First-principles data

With DFT-r2SCAN, we obtain for Ti5Nb3B8C4 [R-3m] (non-spin-polarized) a volume of 9 Å³/atom.
Calculations on Cu3As [P63/mmc] with rev-vdW-DF2 yield a volume of 14 Å³/atom. Measurements on Cu3As (P-3c1) find a volume of 13.48 Å³/atom (diffraction).
Calculations on La3Sb2N [Pnma] with r2SCAN+rVV10 yield a volume of 30 Å³/atom.
Calculations on Al2SiCN2 [Cmc21] with DFT-HSE06 yield a volume of 10 Å³/atom.
Calculations on Ba2Nb4O6N [I4/mmm] with DFT-r2SCAN yield a volume of 15 Å³/atom.
Calculations on TlGa7Br8Cl8 [P1] with rev-vdW-DF2 yield a volume of 30 Å³/atom.
Calculations on CsTiReN4 [R-3m] with r2SCAN+rVV10 yield a volume of 21 Å³/atom.
With r2SCAN+rVV10, we obtain for CsGaRhRuO6 [C2221] a volume of 16 Å³/atom.
With r2SCAN+rVV10, we obtain for KSbO3 [Pm-3m] a volume of 12 Å³/atom. Measurements on KSbO3 (R-3) find a volume of 15.11 Å³/atom (diffraction).
Calculations on Ba2SrAs2 [P21/c] with r2SCAN+rVV10 yield a volume of 41 Å³/atom.
Calculations on ordered Ga0.25Al0.75As [P63mc] with DFT-HSE06 yield a volume of 23 Å³/atom.
With r2SCAN+rVV10, we obtain for Rb3LaO3 [C2/m] a volume of 25 Å³/atom.
Calculations on YbPtGaAl [Pnma] with DFT-r2SCAN yield a volume of 19 Å³/atom.
Calculations on MgBeAl3BO8 [Pmn21] with DFT-r2SCAN yield a volume of 8 Å³/atom.
Calculations on GdTi16Ge15O47N [P1] with r2SCAN+U+rVV10 yield a volume of 13 Å³/atom.
Calculations on NiTi(PO4)2 [C2/m] with r2SCAN+U yield a volume of 11 Å³/atom.
Calculations on Sc3TlB5 [P-3m1] with DFT-r2SCAN yield a volume of 12 Å³/atom.
Calculations on Nd2O3 [R-3c] (no spin) with DFT-r2SCAN yield a volume of 17 Å³/atom. As measured, Nd2O3 (P321) has a volume of 15.35 Å³/atom (diffraction).
Calculations on CaCu4S3 [R-3m] with DFT-r2SCAN yield a volume of 16 Å³/atom.
With DFT-r2SCAN, we obtain for Y23AgAl8O48 [Pm] a volume of 13 Å³/atom.
Calculations on LaCoGa [P4/nmm] with DFT-r2SCAN yield a volume of 22 Å³/atom.
Calculations on Ba4CoTa2NbO12 [R-3m] with DFT-r2SCAN yield a volume of 14 Å³/atom.
Calculations on GaTaF6 [R-3] with DFT-r2SCAN yield a volume of 15 Å³/atom.
Calculations on Si3O3N2 [Cc] with DFT-r2SCAN yield a volume of 12 Å³/atom.
With r2SCAN+rVV10, we obtain for CdInAsTe [R3m] a volume of 31 Å³/atom.
With DFT-r2SCAN, we obtain for CoAl2VO6 [R3] a volume of 9 Å³/atom.
With HSE06+D3, we obtain for TlIn2O3(OH)3 [Pmn21] a volume of 10 Å³/atom.
Calculations on Cu6PtO8 [P-1] with DFT-r2SCAN yield a volume of 11 Å³/atom.
With DFT-HSE06, we obtain for BaSr2BiBr3 [P4/mmm] a volume of 41 Å³/atom.
Calculations on Cs2SrF4 [Pbam] with r2SCAN+rVV10 yield a volume of 23 Å³/atom.
With r2SCAN+rVV10, we obtain for LiY2I3 [I4/mmm] a volume of 31 Å³/atom.
With DFT-r2SCAN, we obtain for MnPd2Cd [P2/m] a volume of 16 Å³/atom.